r2SCAN+U linear response, Monte Carlo gives Pd$_2$MnLiO$_4$ (Cccm) (transition: Néel) an antiferromagnetic ordering temperature T_N from linear-response exchange parameters of 44 K.

r2SCAN linear response, Monte Carlo predicts that Pd$_2$KRbF$_6$ (Pmma) has an antiferromagnetic ordering temperature T_N from linear-response exchange parameters of 781 K.

r2SCAN linear response, Monte Carlo gives CsTiCl4 (P4/mmm) an antiferromagnetic ordering temperature T_N from linear-response exchange parameters of 62 K.

PBE linear response, Monte Carlo gives NH$_4$FeS$_2$ (C2/m) (transition: Néel) an antiferromagnetic ordering temperature T_N from linear-response exchange parameters of 232 K.

r2SCAN linear response, Monte Carlo gives RuKSe$_2$ (C2/c) an antiferromagnetic ordering temperature T_N from linear-response exchange parameters of 235 K.

r2SCAN linear response, Monte Carlo gives PdNi$_2$K$_3$F$_9$ (P4/mmm) an antiferromagnetic ordering temperature T_N from linear-response exchange parameters of 513 K.

r2SCAN linear response, Monte Carlo gives Ba-122 (I4/mmm) an antiferromagnetic ordering temperature T_N from linear-response exchange parameters of 247 K. In the lab, it shows a Néel temperature of 136 K (by neutron diffraction, on a single crystal).

PBE linear response, Monte Carlo gives Fe$_2$Mn$_4$Cs$_3$Sb$_6$ (C2/m) (transition: Néel) an antiferromagnetic ordering temperature T_N from linear-response exchange parameters of 275 K.

r2SCAN linear response, Monte Carlo gives ZnCoMnTe3 (Imm2) (transition: Néel) an antiferromagnetic ordering temperature T_N from linear-response exchange parameters of 114 K.

PBE linear response, Monte Carlo gives CrRb$_3$I$_5$Cl (Amm2) (transition: Néel) an antiferromagnetic ordering temperature T_N from linear-response exchange parameters of 24 K.

r2SCAN linear response, Monte Carlo gives Ni$_2$Sr$_2$O$_3$F$_2$ (Fmmm) (transition: Néel) an antiferromagnetic ordering temperature T_N from linear-response exchange parameters of 357 K.

r2SCAN linear response, Monte Carlo predicts that Fe$_4$TiScSi$_4$ (Pmc2$_1$) (transition: Néel) has an antiferromagnetic ordering temperature T_N from linear-response exchange parameters of 738 K.

r2SCAN linear response, Monte Carlo predicts that Tl2AlCrF6 (I4/mmm) (transition: Néel) has an antiferromagnetic ordering temperature T_N from linear-response exchange parameters of 44 K.

r2SCAN linear response, Monte Carlo predicts that VTiO$_3$ (R3c) has an antiferromagnetic ordering temperature T_N from linear-response exchange parameters of 270 K.

r2SCAN linear response, Monte Carlo gives CrYbAs (P4/nmm) an antiferromagnetic ordering temperature T_N from linear-response exchange parameters of 1035 K.

r2SCAN linear response, Monte Carlo predicts that sodium ferrite (P3$_1$21) (transition: Néel) has an antiferromagnetic ordering temperature T_N from linear-response exchange parameters of 1058 K. Experiment gives NaFeO2 (β, Pna21) a Néel temperature of 723 K (weak ferromagnetism sets in at same temperature).

r2SCAN linear response, Monte Carlo predicts that NiO (P63/mmc) (transition: Néel) has an antiferromagnetic ordering temperature T_N from linear-response exchange parameters of 456 K. In experiments on NiO (Fm-3m), the Néel temperature is 523 K (bulk).

r2SCAN linear response, Monte Carlo gives Ni$_2$K$_3$Br$_4$Cl$_3$ (Immm) an antiferromagnetic ordering temperature T_N from linear-response exchange parameters of 316 K.

r2SCAN linear response, Monte Carlo gives chalcopyrite FeAgSe$_2$ an antiferromagnetic ordering temperature T_N from linear-response exchange parameters of 750 K.

PBE linear response, Monte Carlo gives η-manganese(II) nitride (I4/mmm) (transition: Néel) an antiferromagnetic ordering temperature T_N from linear-response exchange parameters of 1119 K. Measurements on it find a Néel temperature of 927 K.

r2SCAN linear response, Monte Carlo gives BeFeRbAs$_2$ (P4$_2$/mmc) an antiferromagnetic ordering temperature T_N from linear-response exchange parameters of 870 K.

r2SCAN linear response, Monte Carlo gives VZnCl$_4$ (Pmc2$_1$) an antiferromagnetic ordering temperature T_N from linear-response exchange parameters of 240 K.

r2SCAN linear response, Monte Carlo predicts that FeCo$_2$LiS$_4$ (C2) has an antiferromagnetic ordering temperature T_N from linear-response exchange parameters of 564 K.

r2SCAN linear response, Monte Carlo predicts that nickel(II) selenide (P6$_3$/mmc) has an antiferromagnetic ordering temperature T_N from linear-response exchange parameters of 590 K.

the spins' linear response (PBE+U, then classical Monte Carlo) predicts that GdSr$_2$KTe$_4$ (I4/mmm) (transition: Néel) has an antiferromagnetic ordering temperature T_N from linear-response exchange parameters of 6 K.

r2SCAN linear response, Monte Carlo gives RbCuMnS2 (I-4m2) an antiferromagnetic ordering temperature T_N from linear-response exchange parameters of 237 K.

r2SCAN linear response, Monte Carlo predicts that Rb2CoPtCl6 (P4/mmm) has an antiferromagnetic ordering temperature T_N from linear-response exchange parameters of 431 K.

r2SCAN linear response, Monte Carlo predicts that CoKO$_2$ (I$\bar{4}$2d) has an antiferromagnetic ordering temperature T_N from linear-response exchange parameters of 532 K.

r2SCAN linear response, Monte Carlo predicts that CaFe2S4 (P4/nbm) has an antiferromagnetic ordering temperature T_N from linear-response exchange parameters of 651 K.

r2SCAN linear response, Monte Carlo gives AlV2O4 (I41md) (transition: Néel) an antiferromagnetic ordering temperature T_N from linear-response exchange parameters of 643 K.

r2SCAN linear response, Monte Carlo gives Sr2TcO4 (I4/mmm) an antiferromagnetic ordering temperature T_N from linear-response exchange parameters of 463 K.

r2SCAN linear response, Monte Carlo gives CuMgO2 (Pmma) an antiferromagnetic ordering temperature T_N from linear-response exchange parameters of 241 K.